Simulation summary

We ran mBJ on InPS3 (space group C2/m) (with the lattice vectors of AgPS3) and found that its computed band gap is 1.38 eV. We ran B3LYP on YScAlN3 (space group P3m1) and found that its computed band gap is 1.88 eV. We ran GGA-PBEsol on Mg3B2O6 (space group Pnnm) (under biaxial strain of -0.75% in the (010) plane) and found that its computed band gap is 5.35 eV. When GaAlO3 (space group R-3c) is calculated with PBE+D3(BJ), the computed band gap is 2.82 eV. Experiment gives GaAlO3 (alloy, R-3c) a band gap of 6.45 eV (film, XPS energy-loss onset). When ScGe2TaO6 (space group Fm-3m) (at a pressure of 12 GPa) is calculated with GGA-PBE, the computed band gap is 1.80 eV. We ran HSE06@PBE on NaInSe2 (space group R-3m) and found that its computed band gap is 1.80 eV. When Na2YAgBr6 (space group Fm-3m) is calculated with HSE06@PBE, the computed band gap is 3.73 eV. We ran rSCAN on rocksalt HfN (under biaxial strain of +0.5% in the (001) plane) and found that its computed band gap is 0.00 eV. In the lab, unstrained HfN (Fm-3m) shows a band gap of 0 eV (a metal, no gap). When B2NP (space group P3m1) is calculated with GW (G0W0 from PBE), the computed band gap is 1.14 eV. We ran PBE+D3(BJ) on W4Se7S (space group Cm) (under +0.75% shear between [001] and [010]) and found that its computed band gap is 0.85 eV. When Mn15Co (space group Pm-3m) is calculated with GGA-PBE, the computed band gap is 0.00 eV. We ran PBE0@PBE on willemite-II Si3N4 (under biaxial strain of +2% in the (001) plane) and found that its computed band gap is 6.02 eV. In the lab, unstrained Si3N4 (γ, spinel, Fd-3m) shows a band gap of 5.05 eV. When TaNb4N5 (space group Cm) is calculated with GGA-PBEsol, the computed band gap is 0.00 eV. We ran GW (G0W0 from PBE) on Ru4GeSi3 (space group R3) (-1.5% uniaxial deformation along [0001]) (remark: doubtful: the step to a band edge, which was taken from another method's bands, may not hold here) and found that its computed band gap is 0.28 eV. We ran HSE06@PBE on CaSe (space group Fm-3m) (on the lattice of CaS) and found that its computed band gap is 2.84 eV. As measured, unstrained CaSe (NaCl structure, Fm-3m) has a band gap of 3.85 eV (2 K, indirect, X-Gamma). We ran r2SCAN0 on LaLuZr2O7 (space group Imma) and found that its computed band gap is 5.70 eV. We ran DFT-LDA on Ta6AuPd (space group Pm-3) and found that its computed band gap is 0.00 eV. We ran HSE on calcite-type ScBO3 (with the lattice vectors of InBO3) and found that its computed band gap is 6.07 eV. We ran GGA-PBEsol on pyrochlore Sc2Si2O7 (space group Fd-3m) (at 6 GPa) and found that its computed band gap is 3.88 eV. We ran HSE06@PBE on PbCdSSe (space group P3m1) (uniaxial ε_[11-20] = +1%, ε⊥ = 0) and found that its computed band gap is 1.07 eV. We ran GW (G0W0 from LDA) on 1T-SnSe2 and found that its computed band gap is 0.78 eV. When SnSe2 (P-3m1) is measured, the band gap is 0.97 eV (trigonal). When Zn2AsI (space group R-3m) is calculated with WC, the computed band gap is 0.00 eV. We ran PBE0@PBE on RbBSe3 (space group P2_1/c) (under biaxial strain of +1.6% in the (100) plane) and found that its computed band gap is 3.27 eV. We ran GW (G0W0 from PBE) on wurtzite AlP (space group P63mc) (at 8 GPa) and found that its computed band gap is 2.70 eV. Measurements on AlP (F-43m) at ambient pressure find a band gap of 2.4 eV (300 K).